Calculated properties

Sc₂NbPt₆Ni₃ (space group C2/m)
functional: vdW-DF-cx
remark: doubtful: it includes the strain energy of another functional's geometry
energy of formation: -0.82 eV/atom

Mg₃Ga₂O₆ (space group R3m), -2.4% (0001) biaxial strain
functional: PBEsol
static permittivity: 10.4

MgSn₄Se₅ (space group R3̄m), +1% biaxial strain in (0001), no Poisson relaxation
functional: r2SCAN
remark: without LO-TO splitting
top optical phonon: 226 cm-1

Y2ScAg3O6 (space group C2/m)
functional: vdW-DF2
calculated band gap: 2.51 eV

D0a TiCu₃
functional: HSE06
calculated band gap: 0.00 eV

BN (space group F-43m), +0.5% biaxial strain in the (111) plane
functional: GFN1-xTB (tight binding)
energy relative to the unstrained cell: 0.947 meV/atom
mean in-plane stress, positive in tension: 5.120 GPa

Ba₄Y₃LuO₁₀ (space group Cm), -2% (010) biaxial strain
functional: r2SCAN
energy relative to the unstrained cell: 7.153 meV/atom
mean in-plane stress, positive in tension: -3.176 GPa

tetracobalt nitride (Co₄N) (space group Pm3̄m)
functional: r2SCAN+rVV10
volume: 10.1 Å³/atom

Al₃BP₄ (space group P4̄m2), in the Ga₃BP₄ lattice
functional: r2SCAN0
calculated smallest direct gap: 2.498 eV

ScInZnSe3 (space group Cmcm)
functional: r2SCAN
calculated band gap: 1.42 eV

V₂Mn₃Al (space group Cmmm)
functional: PET-OMat-S (machine-learned potential)
lowest optical phonon at the zone centre (negative if imaginary): 169.3 cm⁻¹

GaAlB₂N₄ (space group Pm)
functional: HSE06
mean electron mass: 0.73 m_e

Na2H4O2BrI (space group Pmm2)
functional: rMGGAC
mean electron mass: 0.40 m_e

B2 PdCu (space group Pm3̄m), under 4 GPa pressure
functional: MS-B86bl
density of states within about 0.2 eV of the Fermi level: 1.001 states/eV per atom
mean Fermi velocity: 3.150 10⁵ m/s

SrInClBr2 (space group P21/m)
functional: evGW@r2SCAN
calculated band gap: 5.30 eV

A-type lanthanum(III) oxide, uniaxially strained by +1.5% along [112̄0]
functional: PBEsol
lowest optical phonon at the zone centre (negative if imaginary): 103.2 cm⁻¹
mean electronic relative permittivity: 4.890
long-wavelength refractive index (mean over directions): 2.211
measured: unstrained La2O3 (P-3m1): electronic permittivity 4 (refractive index squared), refractive index 2.03 (at 589 nm, only one index listed)

D022 TaNi₃ (space group I4/mmm), +1.2% (100) biaxial strain
functional: HSE06
lowest optical phonon at the zone centre (negative if imaginary): 156.6 cm⁻¹

Ba₂FeO₂F₂ (space group I4/mmm)
functional: HSE06
remark: without LO-TO splitting
top optical phonon: 398 cm-1

ytterbium oxychloride (YbOCl) (space group R3̄m), under 2 GPa pressure
functional: LDA
remark: 4f levels left out
calculated smallest direct gap: 4.905 eV

NaRhSe₂ (space group R3m)
functional: WC
remark: doubtful: it includes the strain energy of another functional's geometry
energy of formation: -0.69 eV/atom

hexagonal chromium disilicide
functional: HSE06
calculated band gap: 1.40 eV
measured: band gap 0.3 eV (300 K)

PbHg₂S₃ (space group Cc), in the CdHg₂S₃ lattice
functional: PBEsol
remark: doubtful: a control may not isolate what it is meant to, or may not be quite as described
calculated smallest direct gap: 1.469 eV

ZrAuAl (space group F4̄3m)
functional: r2SCAN
remark: without LO-TO splitting
top optical phonon: 255 cm-1

BaAl₂S₂Se₂ (space group Cccm)
functional: PBEsol0
calculated band gap: 5.02 eV

CdZn₅S₄Se₂ (space group P3m1), under +2.25% shear between [0001] and [112̄0]
functional: PBEsol
energy relative to the unstrained cell: 0.789 meV/atom
shear stress: 0.533 GPa

Ga₃AlN₄ (space group P4̄3m), +1.6% axial strain along [001] at fixed cross-section
functional: r2SCAN
calculated smallest direct gap: 2.649 eV
measured: Ga3AlN4 (alloy, P63mc): band gap 3.95 eV (film, 106 nm, 300 K, spectroscopic ellipsometry)

Mg₃HgSe₄ (space group Cmmm)
functional: r2SCAN
density: 5.691 g/cm³
mean distance to the nearest neighbour: 2.736 Å
lattice constant a: 7.821 Å
lattice constant b: 11.20 Å
lattice constant c: 3.929 Å
mean distance from the Se site to its 6 nearest neighbours: 2.782 Å

B3AlN3As (space group Amm2), at 1.5 GPa
functional: SevenNet-l3i5 (machine-learned potential)
lowest optical phonon at the zone centre (negative if imaginary): -289.4 cm⁻¹

Ta₇NbMo₄ (space group I4/mmm)
functional: SevenNet-l3i5 (machine-learned potential)
shear modulus (Hill average): 32.51 GPa
Young's modulus (Hill average): 92.54 GPa
highest zone-centre vibration of the computed cell: 195.5 cm⁻¹
energy of mixing from Ta2Mo and Nb2Mo in the P4/mmm structure: 8.697 meV/atom
Poisson's ratio (Hill average): 0.423
longitudinal speed of sound in a polycrystal: 4.191 km/s

La₅LuIn₂N₂ (space group I4/mmm)
functional: PBEsol
energy of formation: -0.93 eV/atom

ZrW₂N₃ (space group R32)
functional: HSE03+SOC
density of states within about 0.4 eV of the Fermi level: 0.309 states/eV per atom

WPt2 (space group Immm), -2.25% uniaxial strain along [100], other dimensions held
functional: EAM (force field)
remark: without LO-TO splitting
top optical phonon: 138 cm-1